compound, symmetry, system, method, remark, result, lab value
tetragonal InAlN2, #115, -, PBE+D3(BJ), -, theoretical E_gap 1.13 eV, "Al0.5In0.5N (alloy, wurtzite, P63mc): optical gap = 2.56 eV (film, sputtered on sapphire, degenerate n-type 10^20-10^21 cm-3, Burstein-Moss shifted)"
monoclinic GeSi3, #8, -, HSE06@PBE, -, theoretical E_gap 1.08 eV, -
monoclinic RuO4, #15, "+1.5% biaxial strain in the (100) plane, other dimensions held", PET-MAD-S 1.6+D3(BJ) (machine-learned potential), -, strain energy Es 0.611 meV per atom; mean in-plane stress σ∥ (positive = tensile) 0.415 GPa, -
LaTiAl2O6, P4/mmm, -, SevenNet-0 (machine-learned potential), without LO-TO splitting, ω_max(Γ) 952 cm-1, -
orthorhombic Pd3Cu, #65, -, PBEsol, doubtful, mean Fermi velocity ⟨vF⟩ 3.340 10⁵ m/s, -
monoclinic TaW2Mo, #12, C2/m order with 67% unlike pairs, r²SCAN, -, theoretical density 16.38 g cm⁻³; average distance from each atom to its closest neighbor 2.764 Å; unit cell dimension a 6.398 Å; unit-cell parameter b 9.017 Å; unit cell dimension c 5.545 Å; lattice angle β of the conventional cell 125.2 deg, -
monoclinic AgCu4NiSn2, #6, -, MACE-MPA-0 (machine-learned potential), -, formation energy from the elements 0.01 eV/atom, -
trigonal Mo2S3Te, #156, "-4.5% biaxial strain in the (0001) plane, other dimensions held", vdW-DF2, -, average electron effective mass 0.51 m_e, -
tetragonal RhCo, #123, -, PBE, doubtful: it includes the strain energy of another functional's geometry, total-energy difference E − E(ordered R-3m) 3.640 meV per atom, -
triclinic Ba3SrMo4O16, #1, -0.75% biaxial strain in the (010) plane, PET-OMAD-S (machine-learned potential), -, strain energy Es 0.636 meV per atom; mean in-plane stress σ∥ (positive = tensile) -0.829 GPa, -
GeSi2O6, C2, "+1.6% biaxial strain in the (100) plane, other dimensions held", PBE, -, average electron effective mass 0.68 m_e, -
monoclinic GaAlO3, #8, +1% uniaxial strain along [001], PBEsol, -, theoretical E_gap 3.07 eV, "GaAlO3 (alloy, R-3c): band gap = 6.45 eV (film, XPS energy-loss onset)"
monoclinic LiMgBO3, #15, -, PBEsol, -, theoretical smallest direct gap 4.614 eV, -
cubic perovskite PbSnO3, -, -, LAK, -, compression modulus 168 GPa, -
rhombohedral BiFeO3, #161, +2% biaxial strain in the (10-10) plane, LDA, -, mean density of states in a window of roughly ±0.2 eV centred on EF 0.659 states/eV per atom; spin polarization ratio near the Fermi energy -64.66 %; maximum atom-resolved spin moment 2.200 μB; strain energy Es 4.941 meV per atom; mean in-plane stress σ∥ (positive = tensile) 3.546 GPa, "unstrained BiFeO3 (perovskite, R3c): ordered moment = 3.7 μB (for Fe, neutron diffraction)"
monoclinic Cd4SSe2Te, #8, -3% uniaxial strain along [010], PBE, -, unit cell dimension a 14.62 Å; unit-cell parameter b 4.269 Å; unit cell dimension c 7.715 Å; theoretical density 5.360 g cm⁻³; average distance from each atom to its closest neighbor 2.638 Å; minimum first-shell coordination distance d_min of Se 2.671 Å, -
trigonal In3Ga2AlN6, #156, -, PET-OMat-S (machine-learned potential), -, compression modulus 141 GPa, -
monoclinic MnFeP2S6, #5, -, rev-vdW-DF2, -, mean density of states in a window of roughly ±0.2 eV centred on EF 0.718 states/eV per atom; spin polarization ratio near the Fermi energy -3.27 %; maximum atom-resolved spin moment 3.861 μB, -
monoclinic HfSiC2, #6, -, PET-OMAD-S (machine-learned potential), -, formation energy from the elements -0.15 eV/atom, -
hexagonal SiC, #187, -, PBE, -, formation energy from the elements 1.03 eV/atom, "SiC (cubic, F-43m): formation enthalpy = -66.9 kJ/mol (298 K)"
SnSiO4, Pnc2, -, PET-MAD-S 1.6 (machine-learned potential), -, volume per atom 9.8 Å3/atom, -
InGa3O6, Cm, -2% uniaxial strain along [100], PBE, -, unit cell dimension a 12.55 Å; unit-cell parameter b 3.196 Å; unit cell dimension c 6.046 Å; theoretical density 5.901 g cm⁻³; average distance from each atom to its closest neighbor 1.908 Å; minimum first-shell coordination distance d_min of O 1.844 Å, -
ScGe2SbS5, -, sheet, HSE06, "doubtful: the run may have ended in a false, metastable or unconverged electronic or spin state", electron affinity 5.50 eV, -
orthorhombic CdHgPBr, #25, at 2 GPa, PBE+SOC, -, theoretical E_gap 1.09 eV, -